DFT results

LiO [P-62m, no. 189], uniaxial [1-100] strain of +1%; PBEsol0; computed direct gap E_g,dir: 5.775 eV; vs observed: unstrained LiO (P63/mmc): optical gap = 3.0 eV (powder, 295 K, UV/Vis diffuse reflectance)
Y2S2Te [Immm, no. 71]; DD-r2SCANH; computed direct gap E_g,dir: 3.371 eV
BeO [P42/mnm, no. 136]; WC; computed direct gap E_g,dir: 6.956 eV; vs observed: BeO (wurtzite, P63mc): band gap = 10.5 eV (approximate value)
KLaSn2O6 [C2/m, no. 12], with the lattice vectors of KLaTi2O6; PBEsol; computed direct gap E_g,dir: 3.161 eV
Sn2Ge2SSe3 [R3m, no. 160], uniaxial [11-20] strain of +1.5%; vdW-DF-cx; computed direct gap E_g,dir: 0.311 eV
RbSbO2 [C2/c, no. 15]; HSE06; computed direct gap E_g,dir: 3.216 eV
Cd5S2Se3 [R3m, no. 160]; vdW-DF-cx; computed direct gap E_g,dir: 0.459 eV
Mg2Al2S2Se3 [P-3m1, no. 164], uniaxial [1-100] strain of -3%; HSE06+D3; computed direct gap E_g,dir: 2.420 eV; energy difference ΔE with respect to the unstrained lattice: 5.961 meV per atom; uniaxial stress σ (positive in tension): -2.841 GPa
ReO3-type CaZrF6, ε_biax = +1.6% in the (001) plane; HSE06; computed direct gap E_g,dir: 9.137 eV
Ga2AlP2As [Imm2, no. 44], ε_biax = +2% in the (010) plane; HSE12; computed direct gap E_g,dir: 2.556 eV
CsCaP [P4/nmm], +1% biaxial strain in the (001) plane; PBEsol+SOC; computed direct gap E_g,dir: 1.798 eV
ZnN6 [C2], -0.8% biaxial strain in the (001) plane; PBEsol; computed direct gap E_g,dir: 3.465 eV
TiPtSn [F-43m, no. 216], with the lattice vectors of TiPtGe; PBEsol; computed direct gap E_g,dir: 1.806 eV
GaB2NAs2 [P3m1, no. 156], pressure: 3 GPa; LDA (remark: doubtful: the gap is so narrow that the bands may be crossed or inverted); computed direct gap E_g,dir: 0.067 eV
Tl6MoO12 [R-3, no. 148]; HSE06; computed direct gap E_g,dir: 1.467 eV
Ba2YSbO6 [Fm-3m, no. 225], with the lattice vectors of Ba2ScSbO6; GW (G0W0@r2SCAN); computed direct gap E_g,dir: 6.535 eV